Calculated properties

Within PBEsol, LaAu6Si2 [P4/mmm] is found to have a formation energy of -0.42 eV/atom.
Within r²SCAN, Fe7Pt9 [I4/mmm] (remark: not the ground state) is found to have a density of 15.64 g/cm³, a mean distance to the nearest neighbour of 2.624 Å, a lattice constant a of 7.967 Å, a lattice constant c of 7.180 Å and a mean distance from the Pt site to its 12 nearest neighbours of 2.732 Å.
Within r²SCAN, Al6VCrMn8 [I4/mmm] (remark: doubtful) is found to have a bulk modulus of 87 GPa.
Ba2SnTe3 [P-3m1] was studied in r²SCAN, where its volume equals 40.2 Å³/atom.
LiMgBN2 [I-4m2] was studied in AM05+U, where its elastic Debye temperature equals 532.2 K.
Fe5Pd [P-3m1] was studied in EAM (force field), where its lowest optical phonon at the zone centre (negative if imaginary) equals 50.17 cm⁻¹.
HfFeHg4 [F-43m] was studied in SevenNet-l3i5 (machine-learned potential) (remark: without LO-TO splitting), where its highest zone-center phonon equals 185 cm-1.
Within r²SCAN, O3-NaRhO2 is found to have a volume of 10.7 Å³/atom. Measurements on it find a volume of 10.75 Å³/atom (diffraction).
TiVNi8 [Pmmm] was studied in r²SCAN, where its calculated band gap equals 0.00 eV.
Al4GaN4As [I-4m2] was studied in PET-MAD-S 1.6 (machine-learned potential), where its shear modulus (Hill average) equals 82.20 GPa, its Young's modulus (Hill average) equals 211.0 GPa, its elastic constant C11 equals 262.8 GPa, its elastic constant C12 equals 96.17 GPa, its elastic constant C13 equals 125.9 GPa and its elastic constant C33 equals 238.6 GPa.
In5GaAs3Sb3 [Pmm2] (-0.75% biaxial strain in the (100) plane) was studied in mBEEF (remark: doubtful), where its extinction coefficient at 589 nm equals 1.271.
TeSe [P1] (uniaxial [100] strain of -0.5%) was studied in rev-vdW-DF2 (remark: doubtful: it relaxed to a cell whose proportions differ from the given one's by over 8%), where its volume equals 28.9 Å³/atom.
MgNiGa5 [P4/mmm] was studied in PBEsol (remark: without LO-TO splitting), where its highest zone-center phonon equals 248 cm-1.
Ti8FeCo3In4 [P1] (P = 8 GPa) was studied in HSE06, where its calculated band gap equals 0.00 eV.
Within r²SCAN, BaLa3Te4 [Cmmm] is found to have a density of 6.118 g/cm³, a mean distance to the nearest neighbour of 3.267 Å, a lattice constant a of 9.388 Å, a lattice constant b of 13.22 Å, a lattice constant c of 4.656 Å and a mean distance from the Ba site to its 6 nearest neighbours of 3.383 Å.
Within GLLB-SC, SnGe3O8 [C2/m] is found to have an electron effective mass of 0.26 m_e.